Benchmark for YCu4In (F-43m)

### Debye temperature
| source | value | notes |
|---|---|---|
| PET-OMAD-S (machine-learned potential) | 329.6 K | calculated |
| PBEsol | 350.9 K | calculated |
| r2SCAN | 349.1 K | calculated |
| lab | 330 K | calorimetric, relaxation calorimetry |